First-principles data

- Cl3 Li7 O2 (I4/mmm, no. 139): hybrid DFT (HSE06) calculated direct gap E_g^dir 6.88 eV
- B1 N1 (P6₃/mmc, no. 194): HSE06+D3 calculated direct gap E_g^dir 5.51 eV, crystal density 2.17 g/cm^3, energy above the convex hull of competing phases 41 meV/atom; vs expt.: density = 2.25 g/cm³ (graphite-like, crystal specific gravity); B1 N1 (hexagonal (h-B1 N1), P63/mmc): smallest direct gap = 6.45 eV (film, doped, 300 K, photocurrent excitation spectroscopy)
- As2 Cs4 S2 Zn3 (C2/m, no. 12): HSE06+D3 calculated direct gap E_g^dir 2.40 eV, calculated band gap with SOC 2.27 eV, crystal density 4.96 g/cm^3, energy above the convex hull of competing phases 18 meV/atom
- NaNpO4 (Cmmm): hybrid DFT (HSE06) calculated direct gap E_g^dir 2.79 eV
- Zn21S20 (Cm): hybrid DFT (HSE06) calculated direct gap E_g^dir 3.26 eV
- Cs2Ag3Cu3Ge8Si6S24 (R3): hybrid DFT (HSE06) calculated direct gap E_g^dir 2.81 eV, calculated band gap with SOC 2.76 eV
- F2 H12 Mg7 (P2₁/c, no. 14): hybrid DFT (HSE06) calculated direct gap E_g^dir 5.85 eV
- Ba2 O8 Ti3 (C2/m, no. 12): hybrid DFT (HSE06) calculated direct gap E_g^dir 4.37 eV, calculated band gap with SOC 4.32 eV
- Ge1 Hf2 O8 Si1 (I-4, no. 82): hybrid DFT (HSE06) calculated direct gap E_g^dir 6.65 eV
- Ca1 I4 Li1 Na1 (P2/m, no. 10): hybrid DFT (HSE06) calculated direct gap E_g^dir 4.86 eV
- Hf2AsN2 (C2/m): HSEsol calculated direct gap E_g^dir 0.88 eV, calculated band gap with SOC 0.20 eV, crystal density 8.91 g/cm^3, energy above the convex hull of competing phases 70 meV/atom
- ZnGeO3 (P4/mbm): hybrid DFT (HSE06) calculated direct gap E_g^dir 3.20 eV